Benchmark for HfVF6 (Fm-3m)

### Volume
| source | value | notes |
|---|---|---|
| r2SCAN+rVV10 | 16.61 Å³/atom | calculated |
| WC | 16.35 Å³/atom | calculated |
| SevenNet-l3i5 (machine-learned potential) | 17.48 Å³/atom | calculated |
| TPSS | 16.84 Å³/atom | calculated |
| SCAN+rVV10 | 16.36 Å³/atom | calculated |
| HSE | 16.97 Å³/atom | calculated |
| PBE0 | 16.96 Å³/atom | calculated |
| r2SCAN+U | 16.87 Å³/atom | calculated |
| LDA | 15.69 Å³/atom | calculated |
| GGA-PBEsol | 16.48 Å³/atom | calculated |
| r²SCAN | 16.76 Å³/atom | calculated |
| PET-OMat-S (machine-learned potential) | 17.46 Å³/atom | calculated |
| GGA-PBE | 17.17 Å³/atom | calculated |
| MACE-MPA-0 (machine-learned potential) | 17.35 Å³/atom | calculated |
| expt. | 16.25 Å³/atom | diffraction |

### Lattice constant a
| source | value | notes |
|---|---|---|
| r²SCAN | 8.124 Å | calculated |
| HSE | 8.157 Å | calculated |
| expt. | 8.042 Å | diffraction |